First-principles data

Task: estimate the PBEsol result for a scandium substitutional on strontium in strontium dioxide (Cmcm) (1-in-16 replacement).
Answer: calculated largest energy gap near the Fermi level 2.143 eV and calculated occupied-unoccupied gap 0.523 eV

Task: estimate the DD-RSH-CAM result for Bi$_{6}$TeO$_{12}$ (R$\bar{3}$).
Answer: calculated largest energy gap near the Fermi level 4.506 eV and calculated occupied-unoccupied gap 4.506 eV

Q: What does HSE06 give for ordered Cd$_{0.125}$Hg$_{0.375}$Zn$_{0.5}$Te (Pmm2)?
A: The calculated largest energy gap near the Fermi level is 1.026 eV and the calculated occupied-unoccupied gap is 1.026 eV.

Q: What does HSE06 give for an iridium substitutional on tellurium in α-tellurium(IV) oxide (with 12.5% iridium) (remark: doubtful)?
A: The calculated largest energy gap near the Fermi level is 1.391 eV and the calculated occupied-unoccupied gap is 1.354 eV.
Experimentally, undoped TeO2 (α, P41212) has an optical gap of 3.75 eV.

Task: estimate the PBEsol result for a lutetium substitutional on barium (site 1 of 2) in Ba$_{3}$TiSn$_{2}$O$_{9}$ (P$\bar{3}$m1) (1-in-6 replacement).
Answer: calculated largest energy gap near the Fermi level 2.364 eV and calculated occupied-unoccupied gap 0.000 eV

Task: estimate the TM result for ordered MgIn$_{1.5}$Ga$_{0.5}$O$_{4}$ (R$\bar{3}$m).
Answer: calculated largest energy gap near the Fermi level 2.077 eV and calculated occupied-unoccupied gap 2.077 eV

Q: What does HSE06 give for As substituting for P in CaTiP2O8 (C2/m) (1 in 6)?
A: The calculated largest energy gap near the Fermi level is 4.151 eV and the calculated occupied-unoccupied gap is 4.151 eV.

Task: estimate the HSE06 result for ordered In$_{0.25}$Al$_{0.75}$P$_{0.5}$Sb$_{0.5}$ (Cmm2).
Answer: calculated largest energy gap near the Fermi level 1.143 eV and calculated occupied-unoccupied gap 1.143 eV

Task: estimate the HSE06 result for a carbon substitutional on germanium (site 2 of 8) in Ge$_{2}$Si (P1) (1-in-16 replacement).
Answer: calculated largest energy gap near the Fermi level 0.334 eV and calculated occupied-unoccupied gap 0.334 eV

Task: estimate the HSE06 result for a manganese substitutional on vanadium in α-vanadia (with 6.25% manganese) (remark: doubtful: it relaxed to a cell whose proportions differ from the given one's by over 8%).
Answer: calculated largest energy gap near the Fermi level 2.951 eV, calculated occupied-unoccupied gap 2.951 eV, net spin magnetization integrated over the cell 2 μ_B and highest spin magnetic moment among all atomic sites 2.167 μ_B
When undoped V2O5 (Pmmn) is measured, the band gap is 2.3 eV.

Task: estimate the N12-SX result for a tellurium substitutional on bromine (site 2 of 2) in KTl$_{2}$Br$_{3}$ (C2/m) (1-in-15 replacement).
Answer: calculated largest energy gap near the Fermi level 2.144 eV, calculated occupied-unoccupied gap 1.156 eV, net spin magnetization integrated over the cell 1 μ_B and highest spin magnetic moment among all atomic sites 0.446 μ_B

Q: What does TM give for a neutral Te vacancy in Cu3NbSe3Te (R3m) (32-atom cell)?
A: The calculated largest energy gap near the Fermi level is 1.027 eV and the calculated occupied-unoccupied gap is 1.027 eV.

Task: estimate the HISS result for AgInSe2 (R-3m).
Answer: calculated largest energy gap near the Fermi level 0.713 eV and calculated occupied-unoccupied gap 0.713 eV
In the lab, AgInSe2 (chalcopyrite, I-42d) shows a band gap of 1.24 eV.

Q: What does HSE06 give for a neutral Cd vacancy (site 1 of 3) in Cd3Zn5Se8 (Pmm2) (32-atom cell)?
A: The calculated largest energy gap near the Fermi level is 1.811 eV and the calculated occupied-unoccupied gap is 0.000 eV.

Task: estimate the HISS result for a sulfur substitutional on tellurium in K$_{3}$TeH (Pm$\bar{3}$m) (1-in-8 replacement).
Answer: calculated largest energy gap near the Fermi level 4.177 eV and calculated occupied-unoccupied gap 4.177 eV

Task: estimate the HSE06 result for Na$_{2}$MgSnSe$_{4}$ (I$\bar{4}$) (remark: doubtful: it relaxed to a cell whose proportions differ from the given one's by over 8%).
Answer: calculated largest energy gap near the Fermi level 2.766 eV and calculated occupied-unoccupied gap 2.766 eV

Q: What does r2SCAN+rVV10 give for a chromium substitutional on lead (6-fold site) in red lead (Pb$_{3}$O$_{4}$) (1-in-12 replacement)?
A: The calculated largest energy gap near the Fermi level is 0.487 eV and the calculated occupied-unoccupied gap is 0.348 eV.
When Pb3O4 (P42/mbc) is measured, the band gap is 2.1 eV (n-type).

Task: estimate the HSE06 result for F substituting for O in Rb2BaO2 (C2/m) (1 in 14).
Answer: calculated largest energy gap near the Fermi level 0.434 eV

Task: estimate the WC result for a neutral Nb interstitial in TaNbO5 (P2/m) (28-atom cell) (remark: doubtful: the moment doesn't fit the electron count, so bands are partly filled on this k-mesh).
Answer: calculated largest energy gap near the Fermi level 0.880 eV and calculated occupied-unoccupied gap 0.000 eV

Q: What does r2SCANh give for an iron substitutional on tungsten in zinc tungsten oxide (P2/c) (1-in-4 replacement) (remark: doubtful: the cell isn't fully relaxed)?
A: The calculated largest energy gap near the Fermi level is 1.510 eV, the net spin magnetization integrated over the cell is 2 μ_B and the highest spin magnetic moment among all atomic sites is 2.118 μ_B.

Task: estimate the mBJ result for Zr3GeO8 (Fmm2).
Answer: calculated largest energy gap near the Fermi level 5.107 eV and calculated occupied-unoccupied gap 5.107 eV

Q: What does HSE06 give for Pb6SSe2Te3 (P1)?
A: The calculated largest energy gap near the Fermi level is 0.829 eV and the calculated occupied-unoccupied gap is 0.829 eV.

Task: estimate the HSE06 result for a bismuth substitutional on tellurium (site 6 of 6) in Cd$_{3}$Hg$_{2}$ZnTe$_{6}$ (P1) (1-in-18 replacement).
Answer: calculated largest energy gap near the Fermi level 0.664 eV and calculated occupied-unoccupied gap 0.000 eV

Task: estimate the TASK result for a tantalum substitutional on tin in cadmium tin diphosphide chalcopyrite (1-in-8 replacement).
Answer: calculated largest energy gap near the Fermi level 0.758 eV and calculated occupied-unoccupied gap 0.262 eV
Experiment gives undoped CdSnP2 (chalcopyrite, I-42d) a band gap of 1.17 eV.

Task: estimate the SOGGA result for Al substituting for Sn (site 3 of 3) in BaSn3S4 (Pm) (1 in 12) (remark: doubtful).
Answer: calculated largest energy gap near the Fermi level 0.240 eV

Q: What does PBEsol+D3(BJ) give for a chlorine substitutional on sulfur (2-fold site) in In$_{5}$As$_{3}$S$_{3}$ (Pm) (1-in-9 replacement)?
A: The calculated largest energy gap near the Fermi level is 0.252 eV and the calculated occupied-unoccupied gap is 0.000 eV.

Q: What does M06-SX give for Ra2ZnBi2 (C2/c)?
A: The calculated largest energy gap near the Fermi level is 0.553 eV and the calculated occupied-unoccupied gap is 0.553 eV.

Task: estimate the r2SCAN+D3(BJ)-ATM result for ilmenite-type calcium tin oxide.
Answer: calculated largest energy gap near the Fermi level 3.835 eV and calculated occupied-unoccupied gap 3.835 eV
In the lab, it shows a band gap of 4.4 eV (powder, optical absorption).

Task: estimate the DSH result for S substituting for O (site 1 of 3) in Sr2SnO4 (P42/ncm) (1 in 16).
Answer: calculated largest energy gap near the Fermi level 4.894 eV and calculated occupied-unoccupied gap 4.894 eV
Measurements on undoped Sr2SnO4 (Cmce) find an optical gap of 4.6 eV (roughly, at an unstated temperature, by optical absorption).

Task: estimate the HSE06 result for Bi substituting for Se (site 2 of 3) in Cd2SeTe (Pmm2) (1 in 6).
Answer: calculated largest energy gap near the Fermi level 0.771 eV and calculated occupied-unoccupied gap 0.000 eV

Task: estimate the HSE12 result for a gallium substitutional on vanadium (4-fold site) in Sc$_{2}$VO$_{5}$ (I$\bar{4}$) (1-in-5 replacement) (remark: doubtful: the run may have ended in a false, metastable or unconverged electronic or spin state).
Answer: calculated largest energy gap near the Fermi level 2.688 eV and calculated occupied-unoccupied gap 0.000 eV

Task: estimate the r2SCAN+D3(BJ)-ATM result for a phosphorus substitutional on oxygen (site 1 of 4) in monoclinic aluminium niobate (1-in-32 replacement).
Answer: calculated largest energy gap near the Fermi level 1.351 eV and calculated occupied-unoccupied gap 1.351 eV